Simulation summary

Q: What does MACE-MPA-0 (machine-learned potential) give for AgAuSrO2 (C2/c) (remark: without LO-TO splitting)?
A: The top optical phonon is 500 cm-1.

Task: estimate the DFT-LDA result for FeCoPtPd (Pmmm, #47).
Answer: net moment 1.34 μB/atom

Task: estimate the PET-OMat-S (machine-learned potential) result for PdNi5 (P-62m).
Answer: shear modulus (Hill average) 63.94 GPa, Young's modulus (Hill average) 172.8 GPa, elastic constant C11 290.4 GPa, elastic constant C12 153.5 GPa, elastic constant C13 131.6 GPa and elastic constant C33 322.2 GPa

Task: estimate the DFT (PBEsol) result for ZrPd8 (I4/mmm) (at 4 GPa).
Answer: volume 14.7 Å³/atom

Task: estimate the r2SCAN meta-GGA result for Al₄GaN₄As (I4̄m2, #119) (uniaxial [001] strain of +3%) (remark: doubtful).
Answer: reflectance at 589 nm 6.161 % and refractive index at 589 nm 1.617

Q: What does PET-MAD-S 1.6 (machine-learned potential) give for CaCu₅As₄ (P3̄m1, #164)?
A: The volume is 17.3 Å³/atom.

Q: What does DFT-LDA give for Ge₅SnS₅Se (P3m1, #156) (external pressure of 1.5 GPa)?
A: The volume is 19.5 Å³/atom.

Q: What does r2SCAN meta-GGA give for Ta₂Ru₄CoNi (P4/mmm, #123) (-3% strain along [001], no Poisson relaxation) (remark: doubtful)?
A: The energy relative to the unstrained cell is 15.21 meV/atom.

Task: estimate the DFT (PBEsol) result for Ag2AuSn4 (C2/m).
Answer: bulk modulus 73 GPa

Q: What does TPSSh give for lanthanum gallium oxide (LaGaO₃) (Pm3̄m, #221)?
A: The computed band gap is 4.21 eV.
As measured, LaGaO3 (Pnma) has a band gap of 4.4 eV.

Task: estimate the SevenNet-l3i5 (machine-learned potential) result for ordered Mg₀.₂Cd₀.₈S₀.₂Te₀.₈ (I4̄m2, #119).
Answer: energy of formation -0.57 eV/atom

Q: What does DFT (PBEsol) give for ordered Hf₀.₅Ti₀.₅O₂ (P4̄2₁m, #113)?
A: The computed band gap is 2.33 eV.
Measurements on Hf0.5Ti0.5O2 (orthorhombic, Pbcn) find an optical gap of 3.42 eV (nanostructure, nanocrystalline sputtered film, allowed indirect transition, optical transmission).

Task: estimate the HSE06 hybrid DFT result for uranium diarsenide (UAs₂) (Pnma, #62) (+2.4% (100) biaxial strain).
Answer: net moment 0.67 μB/atom

Q: What does MACE-MPA-0+D3(BJ) (machine-learned potential) give for Ca₃SiN₃ (R3̄, #148)?
A: The shear modulus (Hill average) is 59.72 GPa, the Young's modulus (Hill average) is 147.8 GPa, the elastic constant C11 is 184.9 GPa, the elastic constant C12 is 52.00 GPa, the elastic constant C13 is 54.04 GPa and the elastic constant C33 is 157.0 GPa.

Q: What does vdW-DF2 give for FeNi₅ (C2/m, #12)?
A: The density of states within about 0.2 eV of the Fermi level is 1.039 states/eV per atom, the spin polarisation near the Fermi level is -67.78 % and the largest spin moment on one atom is 2.555 μB.

Task: estimate the DFT (PBEsol) result for FeAu₂Ga (Fm3̄m, #225) (remark: not the ground state).
Answer: density 14.08 g/cm³, mean distance to the nearest neighbour 2.710 Å, lattice constant a 6.258 Å and mean distance from the Au site to its 12 nearest neighbours 2.849 Å